Calculations on FePbCO$_4$ [Cmce] with PBE+U yield a volume of 13.5 Å³ per atom.
Calculations on Al$_5$CuNi$_2$ [Pm] with PBE yield a density of states within about 0.2 eV of the Fermi level of 0.359 states/eV per atom.
Calculations on ordered Mg$_{0.25}$Zn$_{0.75}$S$_{0.75}$Se$_{0.25}$ [R3m] with PBEsol yield a mean electron mass of 0.16 electron masses.
Calculations on In$_3$Zr [Pm$\bar{3}$m] with PBEsol yield a volume of 21.8 Å³ per atom.
Calculations on MgCdTe2 [P4/mmm] (-1% uniaxial strain along [001]) with LDA yield a lattice constant a of 4.184 Å, a lattice constant c of 5.850 Å, a density of 6.355 g/cm³, a mean distance to the nearest neighbour of 2.925 Å, a shortest distance from Mg to its first shell of neighbours of 2.925 Å and a longest distance from Mg to its first shell of neighbours of 2.958 Å.
With PBEsol, we obtain for PbSe [Fm-3m] (on the lattice of BaSe) a Poisson's ratio (Hill average) of 0.117, a longitudinal speed of sound in a polycrystal of 2.474 km/s, a transverse speed of sound in a polycrystal of 1.630 km/s and an elastic Debye temperature of 162.2 K. As measured, unstrained PbSe (NaCl type, Fm-3m) has a longitudinal speed of sound of 3220 m/s and a transverse speed of sound of 1.76 km/s. As measured, unstrained PbSe (rock salt, Fm-3m) has a Poisson's ratio of 0.29 (ultrasonic sound velocity) and a Debye temperature of 153 K (ceramic, calorimetric, low-temperature heat capacity).
Calculations on ordered Sn$_{0.5}$Ge$_{0.5}$Bi$_2$Te$_4$ [C2/m] (-0.75% (001) biaxial strain) with MACE-MPA-0 (machine-learned potential) yield a volume of 32.7 Å³ per atom.
With PET-MAD-S 1.6 (machine-learned potential), we obtain for CdZn3F8 [C2/m] a bulk modulus of 94 GPa.